Computed values

| formula | space group | system | functional | remark | result | experiment |
|---|---|---|---|---|---|---|
| TiWC | I-4m2 | - | DFT (PBE) | - | heat of formation -0.41 eV per atom | - |
| zincblende ZnS | F-43m, No. 216 | -1.5% strain applied along the [001] axis | TASK | - | calculated min. direct gap 3.857 eV | unstrained ZnS (cubic, F-43m): band gap = 3.8 eV (single crystal) |
| cubic ReO3 | Pm-3m | - | DFT (PBEsol) | - | lowest zone-center optical phonon frequency (negative if imaginary) 367.4 cm-1; electron-phonon coupling parameter 0.186; electron mean free path at 300 K 28.21 nm | - |
| β-brass (CuZn) | Pm-3m, No. 221 | +2% biaxial (111) strain at constant perpendicular cell length | DFT (PBEsol) | - | lowest zone-center optical phonon frequency (negative if imaginary) 185.4 cm-1 | - |
| CrB-type CaSi | - | at 2 GPa | DFT (PBEsol) | doubtful | average Fermi velocity 3.449 10⁵ m/s | - |
| B2NAs | P-4m2, No. 115 | - | PET-OMat-S (machine-learned potential) | - | heat of formation 0.10 eV per atom | - |
| defect chalcopyrite CdIn2Se4 | - | - | PET-OMAD-S (machine-learned potential) | without LO-TO splitting | highest-frequency Γ mode without LO–TO splitting 214 cm-1 | - |
| NbSiC2 | P3m1, No. 156 | - | DFT (PBEsol) | - | heat of formation 0.14 eV per atom | - |
| α-Hf | - | shear strain of +4.5% between the [1-100] and [11-20] directions | DFT (PBEsol) | - | ρ(300 K) 35.2 μΩ·cm | unstrained Hf (P63/mmc): resistivity = 30.6 μΩ cm (bulk) |
| AlTiC2 | R-3m | - | PW91 | - | heat of formation -0.19 eV per atom | - |
| wurtzite ZnO | P6_3mc, No. 186 | +0.75% strain applied along the [0001] axis | GW (G₀W₀@PBE) | - | calculated E_gap 1.83 eV | unstrained ZnO (P63mc): band gap = 3.2 eV (300 K) |
| gallium aluminum antimonide Ga2AlSb3 | I-4m2, No. 119 | - | RPBE | - | average volume per atom 30.9 Å³/atom | - |
| cubic GaP | - | - | HSE06@PBE | - | calculated min. direct gap 2.789 eV | smallest direct gap = 2.78 eV (zincblende, 300 K) |
| Nb-Mo compound NbMo | Pm-3m, No. 221 | - | DFT (PBEsol) | - | ρ 9.626 g/cm3; mean NN distance 2.766 Å; unit-cell edge length a 3.194 Å; ⟨d⟩ from the Nb site to its 8 NNs 2.766 Å | - |
| CsIn | Fd-3m | - | DFT (PBE) | - | average volume per atom 41.6 Å³/atom | - |
| L12 PtCu3 | - | under uniaxial strain of +2.4% in the [001] direction, other dimensions fixed | DFT (PBEsol) | without LO-TO splitting | highest-frequency Γ mode without LO–TO splitting 228 cm-1 | - |
| zincblende AlP | F-43m, No. 216 | - | DFT (PBEsol) | without LO-TO splitting | highest-frequency Γ mode without LO–TO splitting 435 cm-1 | zone-centre TO phonon = 440.3 cm⁻¹ |
| L12 LaTl3 | Pm-3m, No. 221 | - | DFT (PBEsol) | - | ρ 11.34 g/cm3; mean NN distance 3.389 Å; unit-cell edge length a 4.793 Å; ⟨d⟩ from the Tl site to its 12 NNs 3.389 Å | a = 4.799 Å (experimental value quoted from Havinga et al. 1970) |
| Ca3BN3 | P4/mmm, No. 123 | -3.6% (001) biaxial strain | DFT (PBEsol) | - | single-crystal elastic constant C33 149.5 GPa; single-crystal elastic constant C44 10.25 GPa; elastic strain energy 23.69 meV per atom; ⟨σ_∥⟩ (tension positive) -7.825 GPa; Poisson's ratio (Hill) 0.355 | - |
| C | Fd-3m, No. 227 | at 8 GPa | DFT (PBE) | - | Hill-averaged shear modulus G_H 537.1 GPa; Young's modulus (Voigt–Reuss–Hill average) 1162 GPa; single-crystal elastic constant C11 1093 GPa; single-crystal elastic constant C12 147.3 GPa; single-crystal elastic constant C44 584.8 GPa | C (cubic, Fd-3m) at ambient pressure: shear modulus = 532.23 GPa (298 K); C (diamond, Fd-3m) at ambient pressure: Young's modulus = 1141 GPa (indenter tip), C11 = 1076 GPa (300 K), C12 = 125 GPa (300 K), C44 = 578 GPa (single crystal, 298 K) |
| yttrium indium nitride YInN2 | P-4m2, No. 115 | - | DFT (PBEsol) | - | elastic-constant Debye temperature T_D 315.3 K | - |
| YB6 | Pm-3m | at 2.5 GPa | DFT (PBEsol) | - | average volume per atom 9.5 Å³/atom | - |
| magnesium sulfide MgS | P6_3mc, No. 186 | - | DFT (PBEsol) | - | single-crystal elastic constant C33 88.05 GPa; single-crystal elastic constant C44 16.51 GPa; Poisson's ratio (Hill) 0.359; longitudinal acoustic velocity (polycrystalline average) 6.300 km s⁻¹; transverse wave speed c_T in a polycrystalline solid 2.954 km s⁻¹; elastic-constant Debye temperature T_D 350.6 K | - |
| Ru-Os-Al compound RuOsAl2 | P4/mmm, No. 123 | - | DFT-LDA | - | average volume per atom 13.0 Å³/atom | - |